Simulation summary

chalcopyrite AgAlS2
functional: RS-DDH
calculated widest gap in the density of states around E_F: 3.436 eV
calculated energy gap between occupied and unoccupied states: 3.436 eV
observed: band gap 3.13 eV (single crystal, room-temperature gap)

As1 Cd1 Cs2 K2 P1 [R3m, #160]
functional: HSE06
formation enthalpy: -0.41 eV atom⁻¹

Ba1 Ga3 [P63/mmc, #194], (10-11)-oriented surface, 14.5 Å film
functional: WC
E_vac − E_F: 3.56 eV

Al4 As7 Ga3 [R3, #146], neutral vacancy on the As sublattice (VAs) (site 3 of 3), 28-atom cell, from the pure elements
functional: MS0
remark: doubtful: it includes the strain energy of another functional's geometry
defect formation enthalpy ΔH_f: 4.74 eV

I4 In1 Na1 Rb2 [P2/m, #10], substitutional S on the I site (SI) (next to 2 In, 1 Na and 3 Rb), 1 in 16
functional: r2SCAN+D3(BJ)
net spin magnetic moment per cell: 1 Bohr magnetons
largest atomic spin magnetic moment: 0.207 Bohr magnetons

C2 Ge2 Si3 Sn1 [Pm, #6], neutral vacancy on the Si sublattice (VSi) (site 3 of 6), 32-atom cell, from the pure elements
functional: HSE06
remark: doubtful: it includes the strain energy of another functional's geometry
defect formation enthalpy ΔH_f: 1.04 eV

In2 Se1 [P63/mmc, #194]
functional: HSE12s
average DOS within approximately ±0.4 eV of the Fermi level: 0.259 states/eV per atom

Pd5 Rh1 [Cmmm, #65], (100)-oriented surface, 7.7 Å film
functional: WC
E_vac − E_F: 5.11 eV

Ag4InBi [F-43m], Pb substituting for In, 1 in 4
functional: r²SCAN
remark: doubtful
substitution energy E_sub: -0.18 eV

Pt2 S1 Sn1 Te5 [Cm, #8]
functional: r2SCAN+SOC
average DOS within approximately ±0.4 eV of the Fermi level: 0.273 states/eV per atom

S4 Sn1 Zr1 [P21/m, #11], nanosheet, 1 layer
functional: r2SCAN+rVV10
conduction band minimum below the vacuum level: 5.28 eV

Ge1 Si10 Sn1 [Pmm2, #25], substitutional Pb on the Sn site (PbSn), 1 in 4
functional: HSE06
calculated widest gap in the density of states around E_F: 0.728 eV
calculated energy gap between occupied and unoccupied states: 0.728 eV

Ag4 Au1 Ba5 [P4/mmm, #123]
functional: PBEsol
remark: without LO-TO splitting
highest phonon wavenumber at q = 0 (without LO–TO splitting): 97 cm-1

Pt1 Rh2 [I4/mmm, #139], (100)-oriented surface, 8.1 Å film
functional: LDA
remark: doubtful: it includes the strain energy of another functional's geometry
E_surf: 2.88 J/m2

Co1 Fe1 Mn2 [R3m, #160], (11-20)-oriented surface, 4.9 Å film
functional: PBEsol
remark: doubtful: the cells may be in different spin or electronic states, so their differences needn't come from the stated change
average DOS within approximately ±0.2 eV of the Fermi level: 1.417 states/eV per atom
spin polarisation of the electronic states near the Fermi level: -9.23 %

Ag1 W7 [Cmmm, #65], (010)-oriented surface, 11.1 Å film
functional: EAM (force field)
E_surf: 2.29 J/m2

Fe2 Hf4 Pd1 Pt1 Sb4 [I-4, #82]
functional: PET-OMat-S (machine-learned potential)
mean atomic volume: 20.1 Å^3/atom

As2 Hf4 P1 Sb1 [P-6m2, #187], (11-20)-oriented surface, 9.4 Å film
functional: r2SCAN+rVV10
remark: doubtful: it includes the strain energy of another functional's geometry
E_surf: 1.74 J/m2

Pu1 Sb1 Te1 [P4/nmm, #129], (100)-oriented surface, 4.3 Å film
functional: r²SCAN
remark: doubtful: it includes the strain energy of another functional's geometry
E_surf: 0.47 J/m2

BaPdZn2 [Cmcm]
functional: SevenNet-0 (machine-learned potential)
remark: doubtful: it relaxed to a cell whose proportions differ from the given one's by over 8%
shear modulus (VRH average): 11.09 GPa
E_Hill: 30.62 GPa
Voigt-Reuss-Hill Poisson ratio ν_VRH: 0.380
polycrystalline longitudinal elastic wave velocity v_l: 2.990 km s⁻¹
transverse sound velocity v_t of the polycrystalline aggregate: 1.316 km s⁻¹
Debye temperature from elastic wave velocities: 152.8 K

Cd1 Hg2 Mg1 S3 Se1 [Pm, #6]
functional: PBEsol
maximum phonon frequency at Γ (simulation cell): 327.8 cm-1
mixing energy relative to CdHg3S3Se and CdMg3S3Se in the Amm2 structure: 7.673 meV per atom

Al1 Ni9 Ta2 [P4/mmm, #123], neutral vacancy on the Ta sublattice (VTa), 48-atom cell, from the pure elements
functional: r²SCAN
defect formation enthalpy ΔH_f: 1.08 eV

As2 S1 Se3 Sn6 [P-1, #2], neutral vacancy on the As sublattice (VAs), 36-atom cell
functional: r²SCAN
average DOS within approximately ±0.4 eV of the Fermi level: 0.282 states/eV per atom

Ti3 W2 Zn1 [P4/mmm, #123], (110)-oriented surface, 6.7 Å film
functional: r²SCAN
E_surf: 2.40 J/m2

Ir1 La1 O7 Y2 [Cmcm, #63]
functional: SevenNet-0 (machine-learned potential)
Debye temperature from elastic wave velocities: 418.6 K

Ir1 Ni3 Zr2 [R-3m, #166]
functional: PBEsol
mean atomic volume: 14.3 Å^3/atom

Hg2 S4 Se1 Zn3 [I-4m2, #119]
functional: PBEsol
mean atomic volume: 22.1 Å^3/atom

Cu1 Pb1 Se3 Yb1 [Cmcm, #63]
functional: r2SCAN+SOC
average DOS within approximately ±0.4 eV of the Fermi level: 1.789 states/eV per atom

HfTi4C5 [I4/mmm], (110) surface, 6.6 Å film
functional: r²SCAN
mean nearest-neighbour distance: 2.130 Å
vertical distance between the film's topmost and bottommost nuclei: 4.559 Å
minimum atomic pair distance r_min: 2.072 Å

Al8 Ga2 V1 [P-1, #2]
functional: r²SCAN
average DOS within approximately ±0.4 eV of the Fermi level: 0.393 states/eV per atom

Hf3 N2 Zr1 [P-3m1, #164], substitutional F on the N site (FN) (next to 6 Hf), 1 in 12
functional: HSE06
substitution energy E_sub: 0.59 eV

Ag3 S3 Te1 [P21/m, #11]
functional: HSE06
average DOS within approximately ±0.4 eV of the Fermi level: 0.164 states/eV per atom